Computed values

Compound	Space group	System	Theory	Remark	Result	lab value
tetragonal CuO4Sn3	P4/mmm	-	MACE-MPA-0 (machine-learned potential)	-	lowest optical phonon at the zone centre (negative if imaginary) -244.2 cm⁻¹	-
tetragonal F2PRb5	P4/mmm	-	PBEsol	-	lattice constant a 5.446 Å; lattice constant c 10.14 Å; density 2.740 g/cm³; mean distance to the nearest neighbour 2.827 Å	-
orthorhombic CdSeTeZn	Pmm2	-2.4% equibiaxial strain in (100)	GW (G0W0@PBE)	-	theoretical band gap 1.26 eV	-
monoclinic C2SiV	Pm	-	PBEsol	-	density 4.462 g/cm³; mean distance to the nearest neighbour 1.907 Å; lattice constant a 5.161 Å; lattice constant b 2.993 Å; lattice constant c 12.42 Å; β of the conventional cell 91.52 °	-
cubic BLaRh3	Pm-3m	-	r2SCAN	without LO-TO splitting	highest zone-center phonon 451 cm-1	-
ReS4V	-	atomically thin sheet, under an in-plane biaxial strain of +1%	r2SCAN	-	mean distance to the nearest neighbour 2.354 Å; height between the outermost atoms 3.014 Å; shortest distance from V to its first shell of neighbours 2.346 Å; longest distance from V to its first shell of neighbours 2.355 Å	-
ScGaO3	P63/mmc	-	GLLB-SC	-	hole mass (harmonic mean over directions) 1.355 m_e	-
cubic K4SnTe4	P-43m	-	PBEsol	-	lowest optical phonon at the zone centre (negative if imaginary) 20.76 cm⁻¹; birefringence (extraordinary less ordinary index) 0.000	-
Cd4S3Se	Cm	-1.5% biaxial strain in the (001) plane	HSE06@PBE	-	theoretical smallest direct gap 1.703 eV	-
monoclinic AsNb4P3	Cc	50% unlike-species pairs, Cc ordering	PBEsol	doubtful: it includes the strain energy of another functional's geometry	formation energy -0.98 eV/atom	-
tetragonal H4SrZn	P4/mmm	-	PBE+rVV10L	-	theoretical band gap 0.00 eV	-
PbZnTe2	P-4m2	-	LDA	-	formation energy -0.08 eV/atom	-
WMo	Cmmm	+1.5% shear strain between [100] and [001]	PBEsol	-	density of states within about 0.2 eV of the Fermi level 0.542 states/eV per atom; energy relative to the unstrained cell 1.384 meV/atom; shear stress 1.942 GPa	-
orthorhombic GaN2Y	Pmc21	-	PBE	-	theoretical smallest direct gap 1.364 eV	-
Na2TaNbO6	R3	-	AM05	-	electron effective mass 0.61 m_e	-
trigonal AlGaInSb3	P3m1	-	r²SCAN+D3(BJ)	-	theoretical smallest direct gap 0.262 eV	-
monoclinic MoSSe3W	Cm	-2.4% equibiaxial strain in (100)	PET-OMat-S+D3(BJ) (machine-learned potential)	-	volume 18.6 Å³/atom	-
antifluorite sodium selenide	Fm-3m	+2% biaxial strain in (110), no Poisson relaxation	GLLB-SC	doubtful	hole mass (harmonic mean over directions) 1.268 m_e	-
β-quartz germanium dioxide	-	-	HSE06@PBE	-	theoretical smallest direct gap 4.925 eV	GeO2 (rutile, P42/mnm): band gap 4.68 eV (10 K, optical absorption)
monoclinic C2Rh6S2Sc	Pm	-	PET-OMAD-S (machine-learned potential)	-	volume 13.1 Å³/atom	-
orthorhombic O6Pb3Se	Cmcm	under 1.5 GPa	r²SCAN+rVV10	-	longest distance from Se to its first shell of neighbours 1.652 Å; change in volume -3.998 %	-
monoclinic GeN4Si2	Cc	-	PBEsol	-	lattice constant a 6.560 Å; lattice constant b 9.364 Å; lattice constant c 5.705 Å; density 4.276 g/cm³; mean distance to the nearest neighbour 1.759 Å; β of the conventional cell 125.0 °	-
Cr3Se4	-	atomically thin sheet, uniaxial strain of +1% parallel to the shortest primitive vector	PBEsol	-	magnetic moment 1.43 μB/atom	-
tetragonal HfN2Zr	P4/mmm	-	PBEsol	-	density of states within about 0.2 eV of the Fermi level 0.308 states/eV per atom; mean Fermi velocity 10.11 10⁵ m/s	-